formula, symmetry, system, measured, functional, remark, result
InGa3Se4, -, "Ge-for-Ga substitution (Ge_Ga) (site 3 of 3) in a sheet, substituted fraction x = 1/12", -, vdW-DF3-opt2, doubtful: it includes the strain energy of another functional's geometry, energy of substitution 1.51 eV
Ti2TaMo3, P4mm, -, -, r2SCAN meta-GGA, -, density of states within about 0.2 eV of the Fermi energy 1.095 states/eV per atom
RhSbS3, P21/m, "2D slab, 1L", -, DFT-LDA, doubtful: it includes the strain energy of another functional's geometry, ΔEf -0.45 eV/atom
Ba2Zn, I4/mcm, -, -, HSE06 hybrid DFT, -, calculated energy gap 0.00 eV
YZnAl, P-62m, -, -, GGA-PBEsol, -, atomic volume 19.6 Å3/atom
ScRhIn5, P4/mmm, "neutral Rh vacancy, 28-atom cell", -, GGA-PBEsol, -, density of states within about 0.4 eV of the Fermi energy 0.399 states/eV per atom
Sc5Ir6Sn, C2/m, -, -, HSE06 hybrid DFT, -, density of states within about 0.4 eV of the Fermi energy 0.219 states/eV per atom
V5MnFe4, P4/mmm, "(110) surface plane, thickness t = 4.0 Å", -, r2SCAN meta-GGA, doubtful, work function φ 4.43 eV
In5As2Sb3, Cm, "(010) surface plane, thickness t = 4.5 Å", -, DFT-LDA, doubtful: it includes the strain energy of another functional's geometry, γ_surf 0.46 J m⁻²
kesterite-type Cu2ZnGeTe4, -, -, -, HSE06 hybrid DFT, doubtful, calculated largest spacing between adjacent energy levels near the Fermi level 0.729 eV
V2MnBr6, C2/m, "neutral Br monovacancy (v_Br) (next to 3 V), 27-atom supercell, referenced to the pure elements", -, SevenNet-0 (machine-learned potential), not the ground state; doubtful: it includes the strain energy of another functional's geometry, E_f 2.69 eV
SnO2, Pnma, -, SnO2 (P42/mnm): band gap 3.5 eV (n-type electrode), HSE06 hybrid DFT, -, calculated energy gap 3.27 eV
CaZnAsCl, R-3m, "sheet, 2 layers", -, r2SCAN+D3(BJ), -, calculated minimum vertical band gap 1.373 eV
PdSn2, Fm-3m, -, -, r2SCAN meta-GGA, -, bulk modulus B 87 GPa
Cu2O, Pn-3m, "Ge-for-Cu substitution (Ge_Cu), Ge doping level: 6.25%", undoped Cu2O (Pn-3m): band gap 2.1 eV (298 K), HSE06 hybrid DFT, doubtful, calculated largest spacing between adjacent energy levels near the Fermi level 0.803 eV; net magnetic moment of the simulation cell (spin only) 0.500 Bohr magnetons; maximum local spin moment 0.122 Bohr magnetons
In3GaSe3S, -, 2D slab, -, HISS, -, electron affinity (EA) 4.09 eV
Mg2Cu3Si, P63/mmc, -, "a = 5.014, c = 7.889 Å (MgZn2 type (C14), low-temperature form)", r2SCAN meta-GGA, -, a 4.979 Å; lattice parameter c 7.814 Å; ρ_calc 5.293 g/cm^3; average nearest-neighbor distance ⟨dNN⟩ 2.561 Å; mean separation ⟨d⟩ between magnesium and its 16 closest neighbors 2.912 Å
Hf2SSe3, Pmn21, "2D slab, 3L", "bulk Hf2SSe3 (alloy, P-3m1): band gap 1.35 eV (300 K, optical absorption edge)", rVV10, -, calculated minimum vertical band gap 0.581 eV
Pb2SnTeSe2, Cm, -, -, GGA-PBEsol, -, atomic volume 29.4 Å3/atom
Pt3PdNi7, P1, "neutral antisite Ni on the Pt sublattice (Ni_Pt) (site 1 of 3), 33-atom supercell", -, r2SCAN meta-GGA, -, "avg. 1NN radial relaxation around the defect (+ outward, − inward) -0.046 Å; maximum host-atom displacement 0.082 Å"
RuFeIr3, -, "(001) film, about 10 Å thick (on the ordered crystal's own axes), with Co for the outermost Ir", -, BEEF-vdW, -, magnetization M 0.64 μ_B/atom
K2MoCl4Br2, C2/m, -, -, WC, -, density of states within about 0.4 eV of the Fermi energy 0.413 states/eV per atom; spin polarisation near the Fermi level 99.86 %; maximum local spin moment 1.287 Bohr magnetons
In4Al3As2Sb5, Cm, "Sn substituting for Al (next to 4 Sb), 1 in 9", -, MACE-MPA-0 (machine-learned potential), -, energy of substitution 0.52 eV
Pd3Te8, R-3, "neutral antisite Pd on the Te sublattice (Pd_Te) (4-fold site), 33-atom supercell", -, DFT-LDA, -, density of states within about 0.4 eV of the Fermi energy 0.551 states/eV per atom